DFT results

formula & symmetry & case & functional & remark & work function [eV] & experiment \\
\hline
Sc6Rh5Ge & Immm & (001) surface, 20.5 Å film & HSE & - & 3.8 & - \\
(100)-oriented orthorhombic Ni3CuAl2 surface & Cmmm & 3.5 Å film & GGA-PBEsol & - & 4.6 & - \\
(010)-oriented monoclinic Ti2Nb2CN3 surface & C2/m & 4.6 Å film & GGA-PBEsol & - & 3.7 & - \\
monoclinic Zr2SSeTe2 & Pm & 2D sheet, 3 layers & r²SCAN+rVV10+SOC & - & 4.9 & - \\
(001)-oriented orthorhombic Ti4NiAl7 surface & Immm & 12.0 Å film & HSE & - & 4.2 & - \\
TiCoAl4 & - & (010) thin film, about 10 Å thick (on the ordered crystal's own axes) & MVS & - & 4.3 & - \\
Ag3Cu7 & P4/mmm & (110) surface, 6.0 Å film & GGA-PBEsol & - & 4.7 & - \\
Y3Ag2In & P4/mmm & (101) surface, 10.3 Å film & GGA-PBEsol & - & 3.5 & - \\
Rb2VCl3F & Immm & (100) surface, 8.4 Å film & AM05 & not the ground state; doubtful & 2.0 & - \\
Ni3Cu2Al & P-3m1 & (0001) surface, 18.5 Å film & GGA-PBEsol & - & 5.0 & - \\
BaCaGa & P4/nmm & (101) surface, 12.9 Å film & r²SCAN & - & 2.4 & - \\
In3Se2 & R-3m & (10-11) surface, 10.5 Å film & r²SCAN & - & 4.4 & - \\
(10-10)-oriented trigonal AgAl5 surface & P-3m1 & 5.0 Å film & r²SCAN & - & 4.2 & - \\
(110)-oriented monoclinic La3Ni4Si2 surface & C2/m & 14.9 Å film & r²SCAN & - & 3.4 & - \\
(001)-oriented cubic TaC surface & - & 8.9 Å film & GGA-PBEsol & - & 3.6 & work function = 4.3 eV ((001) face, experiment quoted from Aizawa) \\
(010)-oriented orthorhombic TiRh2 surface & Pnma & 8.2 Å film & r²SCAN & - & 4.4 & - \\
Ca & - & (0001) film, about 13 Å thick, with Sr for the outermost Ca & r²SCAN & - & 3.1 & - \\
(110)-oriented tetragonal NiCu3 surface & P4/mmm & 7.1 Å film & mBEEF & - & 4.6 & - \\
Rh4NiZn & - & (100) film, about 13 Å thick (on the ordered crystal's own axes), with Pt for the outermost Ni & HSE12s & - & 4.9 & - \\
TaNb2Ru5 & Pbam & (100) surface, 8.1 Å film & GGA-PBEsol & - & 4.3 & - \\
(110)-oriented monoclinic Ti3MoN2 surface & C2/m & 11.3 Å film & rev-vdW-DF2 & - & 3.2 & - \\
YbHgSn & P63mc & (11-20) surface, 9.6 Å film & HSEsol & doubtful: the cells may differ in a second way, such as a distortion that only some of them made, so their differences needn't come from the stated change & 4.1 & - \\
V6Ga2C & - & (101) thin film, about 9 Å thick (on the ordered crystal's own axes) & HSE & doubtful: this k-mesh is coarse for a metal & 4.3 & - \\
AgCuGa4 & P4/mmm & (101) surface, 13.7 Å film & r²SCAN & doubtful: the cells may differ in a second way, such as a distortion that only some of them made, so their differences needn't come from the stated change & 4.3 & - \\
(100)-oriented tetragonal Ta4W surface & I4/m & 3.6 Å film & GGA-PBEsol & - & 4.1 & - \\
(010)-oriented orthorhombic Ni6GaAl5 surface & Cmmm & 18.3 Å film & HSE & - & 4.8 & - \\
(0001)-oriented rhombohedral Fe surface & R-3m & 19.3 Å film & AM05 & - & 5.1 & Fe (bcc, Im-3m): work function = 4.7 eV (photoelectric) \\
(110)-oriented cubic ThAu2In surface & Fm-3m & 7.5 Å film & r²SCAN & - & 3.7 & - \\
(11-20)-oriented hexagonal Ti4SiC2Sb surface & P-6m2 & 4.7 Å film & HSE & - & 3.7 & - \\
(001)-oriented orthorhombic Pt6Ni5P surface & Immm & 17.2 Å film & GGA-PBEsol & - & 5.4 & - \\
MgScPt & - & (001) thin film, about 8 Å thick (on the ordered crystal's own axes) & GGA-PBEsol & - & 3.5 & - \\
(001)-oriented monoclinic CoTi2S4 surface & C2/m & 15.3 Å film & HISS & - & 5.2 & - \\